- ordered Cu3Si0.5Ge0.5 (space group Pmm2): DFT (r2SCAN) atomic volume 12.0 Å3/atom
- ordered Mg0.5Cd0.5Te (space group Cm): PET-OMat-S (machine-learned potential) atomic volume 35.4 Å3/atom
- C4H4N8O2 (space group P2_1/c), uniaxially strained by +1.2% along [001]: r²SCAN+D3(BJ) atomic volume 9.8 Å3/atom [experimental value: unstrained C4H4N8O2 (P21/c): volume 10.03 Å³/atom (153 K, diffraction)]
- CrRu3 (space group Pmm2): MACE-MPA-0 (machine-learned potential) atomic volume 13.5 Å3/atom
- InAl2N2As (space group P3m1): vdW-DF2 atomic volume 17.1 Å3/atom
- InGaNSb (space group P3m1): DFT (PBEsol) atomic volume 19.8 Å3/atom
- MgGa2HfO6 (space group R3), uniaxially strained by -1.5% along [0001]: hybrid DFT (HSE06) atomic volume 10.4 Å3/atom
- Sc3NiZn2 (space group P-3m1), at 9 GPa: vdW-DF2 atomic volume 16.9 Å3/atom
- FePd2Ni (space group P2/m), under 8 GPa: PET-OMat-S (machine-learned potential) atomic volume 12.7 Å3/atom
- C22H15F2O6P (space group P1): r²SCAN+D3(BJ) atomic volume 10.6 Å3/atom
- HfAl2F8 (space group C2/m), +2% (010) biaxial strain: SevenNet-0 (machine-learned potential) atomic volume 14.2 Å3/atom
- Ba2ScBiO6 (space group Fm-3m): MACE-MPA-0 (machine-learned potential) atomic volume 15.3 Å3/atom
- HfPdSb (space group P-62m): rMS-RPBEl atomic volume 19.3 Å3/atom
- ordered In0.2Ga0.8P0.2As0.8 (space group R3m), under 6 GPa: hybrid DFT (HSE06) atomic volume 21.9 Å3/atom
- TiFe3Al2 (space group P4/mmm), -3.6% (001) biaxial strain: PET-OMat-S (machine-learned potential) atomic volume 11.8 Å3/atom
- Sn3Pb3C4Ge2 (space group Pmm2): PET-OMAD-S (machine-learned potential) atomic volume 20.8 Å3/atom
- SnI3 (space group R-3): r²SCAN+D3(BJ) atomic volume 48.2 Å3/atom
- ordered AuAl0.5Ga0.5S0.5Se1.5 (space group P1): DFT (r2SCAN) atomic volume 23.9 Å3/atom
- Ni2SnSb (space group P-6m2), +1.5% biaxial strain in the (11-20) plane: PET-OMat-S (machine-learned potential) atomic volume 17.6 Å3/atom
- uranium digermanide (UGe2) (space group Cmmm), +3% (100) biaxial strain: DFT-LDA atomic volume 19.4 Å3/atom
- Hf3Ta2Co2 (space group C2/m), at 4 GPa: MACE-MPA-0 (machine-learned potential) atomic volume 16.9 Å3/atom
- SC16 gallium arsenide (space group Pa-3), uniaxially strained by +2% along [110]: HISS atomic volume 21.0 Å3/atom [experimental value: unstrained GaAs (F-43m): volume 22.59 Å³/atom (diffraction)]
- chromium phosphate (CrPO4) (space group Cmcm), under 15 GPa: DFT (r2SCAN) atomic volume 9.4 Å3/atom [experimental value: CrPO4 (Imma) at ambient pressure: volume 11.74 Å³/atom (diffraction)]
- Ti4SnSiC2 (space group P-6m2), +1% uniaxial strain along [11-20]: r²SCAN+D3(BJ)-ATM atomic volume 13.8 Å3/atom